Calculated properties

PBEsol gives wurtzite lithium chloride (remark: without LO-TO splitting) a highest optical phonon frequency at Γ of 373 cm^-1. When LiCl (Fm-3m) is measured, the highest zone-centre phonon is 201 cm⁻¹ (film, far-infrared transmission).